Calculations on TaPt₂S₃Se₃ (P3m1) (-1.6% uniaxial strain along [1-100]) with HSE06+D3(BJ) yield a volume of 18.9 Å³/atom.
Calculations on SrPtZn2Ga (Imm2) with GGA-PBEsol yield a lowest optical phonon at the zone centre (negative if imaginary) of 72.69 cm⁻¹, an electron-phonon coupling constant λ of 0.538 and an electrons' mean free path at 300 K of 6.317 nm.
Calculations on TaTiSi (I4/mmm) with optB88-vdW yield a density of states within about 0.2 eV of the Fermi level of 0.608 states/eV per atom.
Calculations on Cd2HgSeTe2 (P3m1) with LDA yield a calculated band gap of 0.00 eV.
Calculations on Rb₂SrCd₂O₄ (C2/m) with HSE yield a calculated smallest direct gap of 2.680 eV.
With BEEF-vdW, we obtain for Fe3GaZn2 (P6/mmm) (on the lattice of Fe3GaSn2) a density of states within about 0.4 eV of the Fermi level of 1.076 states/eV per atom and a largest spin moment on one atom of 2.459 μB.
Calculations on Li₂CrOCl₅ (Cm) with GGA-PBEsol yield a lowest optical phonon at the zone centre (negative if imaginary) of 30.90 cm⁻¹.
With HSE, we obtain for ilmenite-type NaNbO₃ (R-3) a calculated smallest direct gap of 5.666 eV. When NaNbO3 (Pbcm) is measured, the smallest direct gap is 4.45 eV (295 K, spectroscopic ellipsometry).
Calculations on Sn₂MoS₂Se₄ (P-3m1) with LDA (remark: doubtful: it includes the strain energy of another functional's geometry) yield a formation energy of -0.33 eV/atom.
With SevenNet-l3i5 (machine-learned potential), we obtain for TiNb₅N₆ (R32) (remark: without LO-TO splitting) a highest zone-center phonon frequency of 610 cm-1.
With rSCAN, we obtain for AuAg₅ (P4/mmm) (remark: doubtful: it includes the strain energy of another functional's geometry) a formation energy of -0.03 eV/atom.
With PET-OMAD-S (machine-learned potential), we obtain for tetragonal TlInTe₂ (I4/mcm) (at 4.5 GPa) a volume of 27.6 Å³/atom. In the lab, TlInTe2 (I4/mcm) at ambient pressure shows a volume of 32.38 Å³/atom (diffraction).
Calculations on HfZr₂N (Immm) with LAK yield a calculated band gap of 0.00 eV.
Calculations on Na₃AgI₃Br (Pm-3m) with SevenNet-0 (machine-learned potential) yield a volume of 31.0 Å³/atom.
Calculations on Hf₂AlSi₂ (Immm) with HSE03 yield a lowest optical phonon at the zone centre (negative if imaginary) of 95.33 cm⁻¹.
With GGA-PBEsol, we obtain for D019 MoIr₃ (-1.2% biaxial strain in the (11-20) plane) (remark: without LO-TO splitting) a highest zone-center phonon frequency of 240 cm-1.
Calculations on TaRu₃In₂ (P4/mmm) with PET-MAD-S 1.6 (machine-learned potential) yield a lowest optical phonon at the zone centre (negative if imaginary) of 79.05 cm⁻¹.
With r²SCAN, we obtain for Mg₂GeO₄ (Imma) (at 12 GPa) a longest distance from O to its first shell of neighbours of 2.008 Å and a change in volume of -6.305 %.
With GGA-PBEsol, we obtain for ScCoSi (P4/nmm) an elastic constant C33 of 183.7 GPa, an elastic constant C44 of 65.49 GPa, a Poisson's ratio (Hill average) of 0.259, a longitudinal speed of sound in a polycrystal of 6.817 km/s, a transverse speed of sound in a polycrystal of 3.889 km/s and an elastic Debye temperature of 524.7 K.
Calculations on Fe₆SnSi (P4/mmm) with GGA-PBEsol yield a net magnetic moment of 1.38 μB/atom.
With LDA, we obtain for Cs2BiOF5 (I4mm) a mean electron effective mass of 1.05 m_e.
Calculations on Ba₃In₂O₅Se (P4/mmm) with GGA-PBEsol yield a formation energy of -2.13 eV/atom.
Calculations on PbGe₂Te₃ (Cm) with rev-vdW-DF2 yield a hole mass (harmonic mean over directions) of 0.196 m_e, a shear modulus (Hill average) of 17.77 GPa, a Young's modulus (Hill average) of 44.71 GPa, a Poisson's ratio (Hill average) of 0.258 and a longitudinal speed of sound in a polycrystal of 2.922 km/s.
With r²SCAN, we obtain for FeCo2Ga (Fm-3m) (+0.8% biaxial strain in the (001) plane) a lowest optical phonon at the zone centre (negative if imaginary) of 219.8 cm⁻¹.
Calculations on Mg2ZnCd3Se6 (P1) with HSE yield a calculated band gap of 2.42 eV.
Calculations on RbCdIrBr₄Cl₂ (C2) with LDA yield a mean electron effective mass of 2.02 m_e.
With r2SCAN+SOC, we obtain for Fe₃Zn (Pm-3m) a net magnetic moment of 1.95 μB/atom.
With r2SCAN+D3(BJ), we obtain for MgAu₂F₈ (C2/m) (-4.5% biaxial strain in the (001) plane, other dimensions held) an energy relative to the unstrained cell of 31.25 meV/atom and a mean in-plane stress, positive in tension of -9.430 GPa.
Calculations on AuSn₂Sb (R-3m) (+3% biaxial strain in the (0001) plane) with LAK yield a volume of 28.9 Å³/atom.
With DD-RSH-CAM, we obtain for Ba₂HfPdO₆ (Fm-3m) a calculated band gap of 3.64 eV.
Calculations on Zn₂Y₂Cu₂As₃P (Cm) with r²SCAN yield a lowest optical phonon at the zone centre (negative if imaginary) of 67.76 cm⁻¹.
With r²SCAN, we obtain for V₂Al₃ (C2/m) (remark: without LO-TO splitting) a highest zone-center phonon frequency of 378 cm-1.